Relaxed structures from a DFT study of interstitial Pt in BN (F-43m)

They can include metastable forms and reference structures, such as a clean host or a free molecule. Learned potentials proposed many of the starting structures, and made any amorphous part.

A periodic cell (B64N64Pt, charge -2), relaxed in DD-RSH-CAM with forces of up to 0.34 eV/Å left:
129
Lattice="-7.2194 0 7.2194 0 7.2194 7.2194 -7.2194 7.2194 0" pbc="T T T"
B -1.809 1.801 0.011
B -3.613 3.611 0.011
B -3.613 1.815 1.805
B -1.809 3.611 1.82
B -5.4 3.653 1.827
B -7.195 5.428 1.833
B -3.605 5.418 1.833
B -9.025 7.218 1.807
B -5.417 7.217 1.832
B -7.225 9.018 1.822
N -2.71 2.709 2.712
N -8.13 8.122 2.715
N -4.486 4.513 2.751
N -6.331 6.352 2.756
B -5.427 1.823 3.609
B -3.629 3.618 3.608
B -9.023 5.408 3.622
B -5.421 5.419 3.627
B -1.803 5.408 3.63
B -10.818 7.229 3.611
B -7.219 7.216 3.623
B -3.615 7.209 3.633
B -9.024 9.033 3.622
B -5.417 9.01 3.624
N -4.527 2.705 4.517
N -6.325 4.511 4.527
N -2.77 4.5 4.477
N -8.13 6.313 4.525
N -4.525 6.313 4.526
N -9.928 8.125 4.519
N -6.331 8.082 4.487
N -8.138 9.944 4.532
B -5.368 0.054 5.421
B -7.221 1.805 5.42
B -2.004 3.54 5.414
B -9.03 3.606 5.425
B -5.423 3.607 5.423
B -10.826 5.414 5.427
B -7.226 5.415 5.426
B -3.635 5.418 5.423
B -9.024 7.218 5.433
B -5.42 7.215 5.423
B -1.804 7.212 5.433
B -10.862 9.002 5.433
B -7.196 9.007 5.413
B -3.605 9.009 5.423
N -6.093 9.708 6.086
B -7.538 11.971 6.098
N -6.325 2.705 6.329
N -8.127 4.51 6.33
N -4.53 4.506 6.332
N -9.928 6.315 6.328
N -6.325 6.312 6.327
N -2.772 6.361 6.337
N -11.727 8.133 6.326
N -8.132 8.102 6.337
N -4.484 8.088 6.327
N -10.027 9.846 6.34
N -8.775 11.688 6.373
B -7.226 3.608 7.233
B -9.03 5.416 7.235
B -5.423 5.417 7.234
B -14.431 7.22 7.216
B -10.835 7.214 7.245
B -7.228 7.221 7.233
B -3.628 7.232 7.22
B -12.644 9.016 7.236
B -5.401 9.016 7.189
B -2.002 5.426 7.3
B -12.587 5.456 7.269
B -9.079 8.968 7.284
Pt -7.207 10.721 7.319
B -10.873 10.804 7.257
N -8.125 2.706 8.133
N -9.924 4.513 8.136
N -6.326 4.509 8.134
N -8.13 6.311 8.137
N -4.527 6.321 8.134
N -11.691 6.351 8.142
N -13.545 8.119 8.139
N -9.983 8.065 8.147
N -6.329 8.112 8.123
N -2.711 8.125 8.13
N -11.763 9.909 8.149
N -4.499 9.935 8.124
N -8.136 13.525 8.112
N -10.027 11.72 8.212
N -6.102 11.969 8.345
N -8.394 9.67 8.393
B -7.222 5.421 9.036
B -5.426 7.231 9.018
B -12.645 10.824 9.045
B -9.038 7.205 9.054
B -10.851 9.003 9.058
B -7.27 8.996 9.065
B -9.078 10.776 9.093
B -10.862 12.627 9.058
N -8.121 4.514 9.937
N -6.31 6.327 9.917
N -11.742 8.111 9.948
N -4.515 8.132 9.926
N -13.546 9.92 9.94
N -6.328 9.935 9.944
N -11.729 11.732 9.927
N -9.928 13.538 9.933
N -9.927 6.307 9.953
N -8.127 8.082 9.977
N -9.983 9.912 9.994
N -8.131 11.722 9.953
B -5.37 5.419 10.79
B -7.23 7.238 10.823
B -14.433 10.844 10.842
B -10.834 10.814 10.847
B -7.227 10.827 10.837
B -9.038 9.006 10.855
N -13.432 11.746 11.63
N -8.106 6.371 11.689
N -6.31 8.142 11.73
N -11.691 9.917 11.706
N -8.129 9.922 11.747
N -9.928 11.73 11.743
N -11.705 13.553 11.724
N -9.927 8.106 11.751
B -6.942 5.673 12.395
B -12.588 10.792 12.605
N -8.121 8.121 13.544
N -9.924 9.922 13.545
N -11.716 11.734 13.544
N -13.427 13.652 13.53

A periodic cell (B64N64Pt, charge -1, net moment 1 μB), relaxed in r2SCAN with forces of up to 0.30 eV/Å left:
129
Lattice="-7.2194 0 7.2194 0 7.2194 7.2194 -7.2194 7.2194 0" pbc="T T T"
B -3.547 3.553 0.188
B -5.445 5.451 0.179
B -9.003 7.226 1.804
B -3.578 1.778 1.855
B -5.41 3.598 1.864
B -7.233 5.434 1.854
N -2.671 2.708 2.733
N -4.495 4.517 2.727
N -6.306 6.34 2.732
N -8.098 8.133 2.709
B -3.605 0.033 3.573
B -5.4 1.809 3.617
B -7.208 3.614 3.62
B -3.585 3.611 3.623
B -8.989 5.409 3.583
B -5.403 5.429 3.623
B -7.207 7.24 3.631
B -8.993 9.029 3.63
N -4.494 2.713 4.515
N -6.302 4.521 4.516
N -2.682 4.521 4.516
N -8.108 6.328 4.519
N -4.494 6.332 4.516
N -9.905 8.13 4.517
N -6.287 8.156 4.525
N -8.076 9.948 4.524
B -7.207 1.809 5.406
B -5.4 3.616 5.414
B -7.214 5.426 5.415
B -3.589 5.426 5.414
B -5.401 7.241 5.419
B -10.807 9.022 5.413
B -7.198 9.037 5.45
B -8.992 10.834 5.418
B -9.004 7.234 5.454
B -5.49 10.74 6.161
N -6.303 2.713 6.308
N -8.113 4.524 6.305
N -4.492 4.522 6.308
N -6.302 6.331 6.312
N -2.685 6.329 6.308
N -11.71 8.125 6.302
N -8.09 8.145 6.321
N -4.505 8.146 6.318
N -9.902 9.933 6.312
N -8.086 11.729 6.314
N -9.776 6.465 6.469
N -6.418 9.815 6.553
N -4.65 11.549 6.942
B -9.01 1.805 7.212
B -7.213 3.62 7.204
B -5.399 5.428 7.207
B -8.996 5.45 7.239
B -14.422 7.218 7.21
B -10.783 7.244 7.241
B -7.207 7.223 7.228
B -3.585 7.236 7.213
B -12.615 9.022 7.202
B -9.012 9.029 7.228
B -10.806 10.835 7.207
B -8.996 12.647 7.211
B -5.394 8.957 7.335
B -7.275 10.838 7.331
N -8.108 2.711 8.11
N -6.307 4.522 8.094
N -8.089 6.325 8.137
N -4.491 6.337 8.097
N -13.519 8.123 8.109
N -9.911 8.149 8.14
N -2.68 8.123 8.123
N -11.712 9.928 8.095
N -9.896 11.743 8.096
N -8.105 13.549 8.122
N -9.874 4.518 8.18
N -11.714 6.355 8.177
N -6.308 8.096 8.157
N -4.476 9.834 8.243
N -8.139 9.929 8.158
N -6.388 11.753 8.236
B -7.202 1.81 9.008
B -8.995 3.618 9.04
B -5.393 3.622 8.982
B -7.213 5.433 8.999
B -3.582 5.432 8.989
B -12.616 7.237 9.04
B -9.008 7.228 9.027
B -5.402 7.23 9.016
B -10.803 9.025 9.003
B -7.214 9.022 9.049
B -9.008 10.833 9.019
B -10.806 5.425 9.051
N -6.337 6.36 9.843
N -11.701 11.753 9.832
N -8.119 4.519 9.902
N -9.907 6.328 9.937
N -11.715 8.117 9.905
N -8.112 8.125 9.93
N -4.489 8.145 9.913
N -13.521 9.932 9.886
N -9.879 9.902 9.85
N -6.311 9.924 9.95
N -8.093 11.743 9.918
N -9.905 13.547 9.905
B -5.438 5.506 10.692
B -10.737 10.796 10.706
B -7.217 3.633 10.773
B -9.005 5.422 10.826
B -10.814 7.231 10.828
B -7.21 7.234 10.815
B -12.604 9.021 10.778
B -9.003 9.027 10.817
N -11.626 9.879 11.53
N -9.744 11.586 11.525
N -13.584 11.835 11.514
N -11.865 13.726 11.497
N -8.106 6.328 11.723
N -9.908 8.131 11.726
N -6.328 8.148 11.728
N -8.089 9.908 11.731
B -12.371 11.105 12.011
B -7.182 5.417 12.598
B -9.004 7.23 12.626
B -5.407 7.243 12.589
B -10.817 9.052 12.607
B -8.999 10.824 12.6
Pt -11.038 12.458 12.703
N -8.104 8.124 13.531
N -9.924 9.93 13.541
N -13.514 13.521 13.53
